Simulation summary

DFT (r2SCAN) gives Al2CuAu6 [C2/m] (biaxial ε∥ = +3.6%, (001) plane) a cell length a of 10.60 Å, a b of 4.892 Å, a mean nearest-neighbour distance of 2.613 Å and a minimum first-shell distance around Al of 2.568 Å.

DFT (PBEsol) predicts that infinite-layer NiGdO2 (at a pressure of 4 GPa) has a cell length a of 3.795 Å, a unit-cell parameter c of 3.125 Å, a D_calc of 9.147 g/cm³, a mean nearest-neighbour distance of 2.038 Å, a minimum first-shell distance around Ni of 1.898 Å and a longest center-to-vertex distance in the Ni coordination polyhedron of 1.898 Å.

hybrid DFT (HSE06) predicts that K2Ge2Se5 [P21/c] has a cell length a of 10.20 Å, a b of 9.973 Å, a unit-cell parameter c of 23.89 Å, a D_calc of 3.386 g/cm³, a mean nearest-neighbour distance of 2.547 Å and a β (conventional cell) of 93.83 deg. Experimentally, it has a = 9.98, b = 9.705, c = 23.184 Å (single crystal, 100 K, single-crystal X-ray diffraction, on the paper's own axes). Experimentally, K2Ge2Se5 (monoclinic, second modification) has a density of 3.669 g/cm³ (100 K, X-ray density).

DFT (PBEsol) gives LiF2H [R-3m] a cell length a of 2.986 Å, a unit-cell parameter c of 13.16 Å, a D_calc of 2.253 g/cm³, a mean nearest-neighbour distance of 1.362 Å, a minimum first-shell distance around F of 1.143 Å and a longest center-to-vertex distance in the F coordination polyhedron of 1.143 Å. Measurements on LiF2H (R-3m) find a = 3.003, c = 13.186 Å (CsCl2I type) and a density of 2.22 g/cm³.

DFT (r2SCAN) gives SnHfO4 [Pmn21] a cell length a of 3.204 Å, a b of 9.588 Å, a unit-cell parameter c of 4.797 Å, a D_calc of 8.139 g/cm³, a mean nearest-neighbour distance of 2.067 Å and a minimum first-shell distance around O of 2.060 Å.

DFT (r2SCAN) gives germanium(II) selenide [P63/mmc] a cell length a of 3.894 Å, a unit-cell parameter c of 6.927 Å, a D_calc of 5.535 g/cm³, a mean nearest-neighbour distance of 2.838 Å, a minimum first-shell distance around Ge of 2.838 Å and a longest center-to-vertex distance in the Ge coordination polyhedron of 2.838 Å. As measured, GeSe (orthorhombic, Pnma) has a density of 5.6 g/cm³ (298 K).

r2SCAN+D3(BJ) predicts that C10H8Br2Fe [P21] (at a pressure of 4 GPa) has a cell length a of 5.774 Å, a b of 9.522 Å, a unit-cell parameter c of 7.374 Å, a D_calc of 2.854 g/cm³, a mean nearest-neighbour distance of 1.227 Å and a minimum first-shell distance around Br of 1.864 Å. Experimentally, C10H8Br2Fe (P21) has a = 6.229, b = 10.024, c = 7.835 Å (single crystal, 100 K, single-crystal X-ray diffraction, on the paper's own axes).

DFT (r2SCAN) gives AuNi2ZrHf [Cmmm] (biaxial ε∥ = +1%, (001) plane) a cell length a of 9.938 Å, a b of 9.957 Å, a unit-cell parameter c of 3.261 Å, a D_calc of 12.02 g/cm³, a mean nearest-neighbour distance of 2.585 Å and a minimum first-shell distance around Hf of 2.595 Å.

rev-vdW-DF2 predicts that SnGeSeTe [P21/m] has a cell length a of 4.744 Å, a b of 4.144 Å, a unit-cell parameter c of 11.40 Å, a D_calc of 5.897 g/cm³, a mean nearest-neighbour distance of 2.734 Å and a β (conventional cell) of 90.63 deg.

HSE06+D3 gives Ga2Mg2S5 [P-3m1] (biaxial ε∥ = -2%, (0001) plane) a cell length a of 3.613 Å, a unit-cell parameter c of 15.47 Å, a D_calc of 3.307 g/cm³, a mean nearest-neighbour distance of 2.322 Å, a minimum first-shell distance around Mg of 2.490 Å and a longest center-to-vertex distance in the Mg coordination polyhedron of 2.577 Å.

DFT (r2SCAN) gives La2Mo2C3 [C2/m] a cell length a of 12.45 Å, a b of 3.481 Å, a unit-cell parameter c of 6.004 Å, a D_calc of 7.251 g/cm³, a mean nearest-neighbour distance of 2.220 Å and a β (conventional cell) of 117.1 deg.

DFT (PBEsol) predicts that HgCd4S4Te [Imm2] has a cell length a of 4.249 Å, a b of 4.249 Å, a unit-cell parameter c of 29.53 Å, a D_calc of 5.644 g/cm³ and a mean nearest-neighbour distance of 2.565 Å.